First-principles data

| formula | symmetry | system | measured | method | remark | calculated direct gap E_g,dir [eV] |
|---|---|---|---|---|---|---|
| zinc-blende SiGe | F-43m | - | - | GFN1-xTB (tight binding) | - | 1.856 |
| CdZnTe2 | P-4m2 | - | - | PBE0 | - | 2.430 |
| Li16Ta2N8O | R-3, #148 | biaxial ε_∥ = +0.75%, (0001) plane | - | PBE | - | 3.477 |
| 3C-SiC | F-43m, #216 | - | smallest direct gap = 6.0 eV (cubic, 300 K) | vdW-DF-cx | - | 4.493 |
| fluorite CaF2 | - | +2% biaxial strain parallel to (001), zero out-of-plane strain | unstrained CaF2 (Fm-3m): smallest direct gap = 12.1 eV (far-UV reflectance) | GW (G₀W₀@PBE) | - | 10.55 |
| InAlP2 | P-4m2, #115 | uniaxial ε_[001] = +2%, ε_⊥ = 0 | In0.5Al0.5P (zincblende random alloy, F-43m): smallest direct gap = 2.6 eV (film, low-temperature optical absorption) | GW (G₀W₀@PBEsol) | - | 2.293 |
| SnO | - | sheet, +4.8% uniaxial strain along a shortest lattice vector, other dimensions held | - | HSEsol | - | 3.624 |
| SnGeS2Se2 | P-3m1, #164 | - | - | PBE | doubtful: the gap is so narrow that the bands may be crossed or inverted | 0.576 |
| Rb3K3Au2O2 | P-4m2, #115 | - | - | r2SCAN | - | 0.399 |
| InAlPAs | Pmm2, #25 | +2% strain applied along the [100] axis | - | GW (G₀W₀@PBEsol) | - | 1.839 |
| CdAlInTe4 | I-4, #82 | at p = 3 GPa | - | HSE06@PBE | - | 1.639 |
| SiO2 | Ima2, #46 | biaxial ε_∥ = +0.5%, (001) plane | unstrained SiO2 (P42/mnm): optical gap = 8.75 eV (single crystal, 290 K, optical absorption threshold) | PBEsol | - | 5.914 |
| Cu2InAlO4 | P2/m, #10 | - | - | HSE06 | - | 2.666 |
| body-centered tetragonal ZnO | - | - | ZnO (adamantine, P63mc): band gap = 3.3 eV (300 K) | PW91 | - | 0.791 |
| gahnite (ZnAl2O4) | - | - | - | HSE06@PBE | - | 5.994 |
| TaNb2VO10 | Pm | - | - | optB86b-vdW | - | 1.733 |